Simulation summary

PET-OMat-S (machine-learned potential) gives cubic perovskite FeBaO3 (under an applied pressure of 6 GPa) a V/N of 12.5 Å^3/atom. Measurements on FeBaO3 (R3m) at ambient pressure find a volume of 13.08 Å³/atom (293 K, diffraction). MS0 predicts that HfGeN2O (I4mm) has a V/N of 15.1 Å^3/atom. LDA predicts that CdN6 (C2) (-2.4% uniaxial strain along [100]) has a V/N of 12.4 Å^3/atom. vdW-DF2 predicts that ordered MoSe0.5Te1.5 (Pm) (uniaxial strain ∥ [100]: +3%) has a V/N of 28.7 Å^3/atom.